{"formula": "ZrTiMoN3", "sg": "I4mm, no. 107", "xc": "MACE-MPA-0 (machine-learned potential)", "bulk elastic modulus [GPa]": 250}
{"formula": "Mg6GeO8", "sg": "Fm-3m, no. 225", "case": "(001) biaxial strain, ε = -0.8%", "xc": "HSE06 hybrid DFT", "calculated minimum direct band gap [eV]": 6.296, "hole effective mass m_h* harmonically averaged over directions [m₀]": 1.464, "strain energy [meV per atom]": 1.318, "direction-averaged in-plane stress σ_ip (positive for tension) [GPa]": -2.540}
{"formula": "CTe2", "sg": "Pbcn, no. 60", "xc": "HSEsol", "remark": "doubtful", "m_e* [m₀]": 0.72}
{"formula": "Nb2BiS6", "sg": "C2/m, no. 12", "case": "(001) biaxial strain, ε = -1.5%", "xc": "r²SCAN-L", "density of states within about 0.2 eV of the Fermi energy [states/eV per atom]": 0.164}
{"formula": "ZrRhPdAg", "sg": "Pmmm", "case": "on the lattice of ZrRhPdCu", "xc": "HSE06 hybrid DFT", "calculated band gap [eV]": 0.0}
{"formula": "La3Zn4Sn2", "sg": "C2/m", "xc": "r2SCAN meta-GGA", "formation energy [eV/atom]": -0.6}
{"formula": "N", "sg": "P21, no. 4", "case": "pressurized to 4 GPa", "xc": "r²SCAN+D3(BJ)", "lattice parameter along the a axis [angstrom]": 3.110, "lattice parameter b [angstrom]": 5.949, "c-axis lattice parameter [angstrom]": 3.448, "D_calc [g/cm^3]": 1.637, "shortest bond length from N to its first coordination sphere [angstrom]": 1.105, "longest N–neighbour distance in the first coordination sphere [angstrom]": 1.105, "experiment": "N2 (solid) at ambient pressure: density = 1026 kg/m³ (21 K)"}
{"formula": "Zn3InAlTe6", "sg": "R3", "xc": "PET-OMat-S (machine-learned potential)", "c44 [GPa]": 15.03, "ν_VRH": 0.253, "polycrystalline longitudinal sound velocity [km/s]": 3.183, "polycrystalline transverse sound velocity [km/s]": 1.829, "elastic-constant Debye temperature T_D [K]": 190.1}
{"formula": "CsCl-type CoSi", "sg": "Pm-3m, no. 221", "case": "(001) biaxial strain, ε = -4.5%", "xc": "r²SCAN-L", "total magnetic moment per atom [μ_B/atom]": 0.3}
{"formula": "BaTiSe3", "sg": "P3m1", "xc": "GW (G0W0 from PBEsol)", "calculated minimum direct band gap [eV]": 1.359, "experiment": "BaTiSe3 (P31c): band gap = 0.2 eV (lowest absorption edge in polarised infrared transmission)"}
{"formula": "SrLaAsSe", "sg": "C2, no. 5", "xc": "DFT-LDA", "remark": "doubtful: it includes the strain energy of another functional's geometry", "E − E(R3m ordering) [meV per atom]": 5.991}
{"formula": "D022 NbAl3", "sg": "I4/mmm", "case": "+2% biaxial strain in the (110) plane, other dimensions held", "xc": "HSE06 hybrid DFT", "calculated band gap [eV]": 0.0, "experiment": "unstrained NbAl3 (tI8 (Al3Ti type), I4/mmm): band gap = 0 eV (a metal, no gap)"}
{"formula": "wurtzite CdS", "sg": "P63mc, no. 186", "case": "(10-10) biaxial strain, ε = -2%", "xc": "DFT (PBEsol)", "remark": "without LO-TO splitting", "highest optical phonon frequency at Γ [cm⁻¹]": 303, "experiment": "CdS (F-43m): highest zone-centre phonon = 246 cm⁻¹ (film, 4.1 nm, 100 K, in situ resonant Raman)"}
{"formula": "Pt4In3Al", "sg": "I4/mmm", "xc": "r2SCAN meta-GGA", "calculated band gap [eV]": 0.0}
{"formula": "Fe2Si", "sg": "P-62m", "xc": "TM", "total magnetic moment per atom [μ_B/atom]": 1.3}
{"formula": "Pb2GeF8", "sg": "C2/m, no. 12", "xc": "HSE06 hybrid DFT", "calculated minimum direct band gap [eV]": 6.181}